First-principles data

crystal, symmetry, case, theory, average volume per atom [Å³/atom], lab value
LaPd, No. 63, -, PBEsol, 24.5, -
ZnSiN2, No. 156, external pressure of 4.5 GPa, LDA, 10.0, -
fcc Ag, -, external pressure of 10 GPa, SCC-DFTB (tight binding), 17.7, "Ag (Fm-3m) at ambient pressure: volume 17.05 Å³/atom (293 K, diffraction)"
zinc-blende CdS, F-43m, -, PBEsol, 24.8, volume 24.81 Å³/atom (diffraction)
C, No. 166, -, r2SCAN+rVV10, 9.0, "C (Fd-3m): volume 5.67 Å³/atom (323 K, diffraction)"
B2 MgAg, Pm-3m, +2.4% biaxial strain in the (110) plane, PET-OMAD-S (machine-learned potential), 18.2, unstrained MgAg (Pm-3m): volume 17.64 Å³/atom (diffraction)
zinc-blende GaSb, -, -, LAK, 30.7, -
W2RhAl5, P4/mmm, -, PET-MAD-S 1.6 (machine-learned potential), 14.9, -
RuCuAl4, No. 97, -, PET-OMAD-S (machine-learned potential), 15.1, -
Nb2CN, No. 123, -, PET-OMat-S (machine-learned potential), 11.2, -
LuZr2B6, No. 166, -, PBEsol, 10.3, -
BaH2, No. 225, -, LDA, 19.7, BaH2 (Pnma): volume 18.54 Å³/atom (diffraction)
CaCrO4, I41/amd, -, PBE, 14.1, volume 13.89 Å³/atom (diffraction)
CuAu-ordered Ga2AsP, P-4m2, -, PET-OMAD-S (machine-learned potential), 21.4, -
BeZn2Se3, No. 119, -, LDA, 19.8, -
ordered ZnS0.5Te0.5, No. 160, uniaxial strain ε = -1.5% along [0001], Stillinger-Weber (force field), 24.1, -